Calculated properties

Within DFT-PBEsol, ZnTe (+2.4% isotropic strain within the (001) plane) is found to have a minimum optical phonon frequency ω_min at the Γ point (imaginary modes negative) of 173.5 1/cm.
A 2D form of MoSTe (in-plane ε_xx = ε_yy = -1%) was studied in HSE06@PBE (remark: doubtful), where its electron affinity χ equals 2.96 eV.
Within DFT-r2SCAN, IrSb3 (space group Im-3) (-2.4% uniaxial strain along [111]) is found to have an a of 9.295 Å, a ρ of 9.229 g/cc, an average nearest-neighbor distance of 2.620 Å, a smallest first-neighbour distance of iridium of 2.614 Å, a longest Ir bond length in the first coordination shell of 2.636 Å and an avg. transverse strain ε_T of 0.665 %. Experiment gives unstrained IrSb3 (skutterudite, Im-3) a = 9.253 Å (298 K) and a density of 9.35 g/cm³.
hexagonal AlN (space group P-6m2, hexagonal) was studied in B3LYP, where its computed E_g^dir equals 3.342 eV. In experiments on AlN (F-43m), the smallest direct gap is 5.93 eV (film, spectroscopic ellipsometry).
rhombohedral CuCa2B2O6 (space group R-3m, rhombohedral) (at 12 GPa) was studied in DFT-PBE, where its computed electronic band gap equals 0.00 eV.
Within DFT-PBE, Hf3ZrO8 (space group P-4m2) (+1.2% biaxial strain in the (001) plane) is found to have a total energy per atom referenced to zero strain of 5.317 meV atom⁻¹ and an average in-plane normal stress (+ tensile, − compressive) of 6.496 GPa.
Within PET-OMAD-S+D3(BJ) (machine-learned potential), trigonal ScSbTe3 (space group P3m1, trigonal) (remark: without LO-TO splitting) is found to have a highest phonon wavenumber at q = 0 (without LO–TO splitting) of 293 1/cm.
monoclinic Ga8AgNa (space group C2/m, monoclinic) was studied in DFT (LDA) (remark: doubtful: it includes the strain energy of another functional's geometry), where its enthalpy of formation equals -0.02 eV atom⁻¹.